Computed values

crystal; space group; system; functional; remark; result; experimental value
Al3Cu3Ni2; P-62m; -; optB88-vdW; -; N(E) within ~0.2 eV of EF 0.298 states/eV per atom; -
Ga2Au2Te3Se; C2; -; DFT (r2SCAN); without LO-TO splitting; highest phonon wavenumber at q = 0 (without LO–TO splitting) 215 cm-1; -
RhBa2; P63mc; -; hybrid DFT (HSE06); without LO-TO splitting; highest phonon wavenumber at q = 0 (without LO–TO splitting) 105 cm-1; -
AlGaZr; P4/nmm; -; DFT (PBEsol); without LO-TO splitting; highest phonon wavenumber at q = 0 (without LO–TO splitting) 324 cm-1; -
Ru2ZrSc; Fm-3m; -; DFT (r2SCAN); -; atomic volume 16.7 A^3/atom; -
Al3Cu4Ru; P3m1; -; hybrid DFT (HSE06); -; calculated band-gap energy 0.00 eV; -
Ti2MgO4 spinel; Fd-3m; ε_biax = +3% in the (110) plane, all other strains zero; LDA+U; -; calculated band-gap energy 0.00 eV; -
Ga3NAs2; P3m1; pressurized to 6 GPa; DFT (PBEsol); -; c-axis resistivity scaling figure of merit (ρ0λ) 135.6 10⁻¹⁶ Ω m²; -
AuGa; P21/m; -; PET-MAD-S 1.6 (machine-learned potential); doubtful; atomic volume 17.7 A^3/atom; AuGa (Pnma): volume = 17.14 Å³/atom (diffraction)
2H-barium nickelate; P63/mmc; uniaxial ε_[0001] = -3%, ε⊥ = 0; HISS+SOC; without LO-TO splitting; highest phonon wavenumber at q = 0 (without LO–TO splitting) 725 cm-1; -
alpha-tungsten trioxide; P4/ncc; -; DFT (PBEsol); -; calculated Eg^dir 1.066 eV; WO3 (P21/c): smallest direct gap = 3.5 eV (direct optical gap, photoelectrochemical)
Zn2MgP2; P-3m1; -; DFT (PBEsol); -; B0 79 GPa; -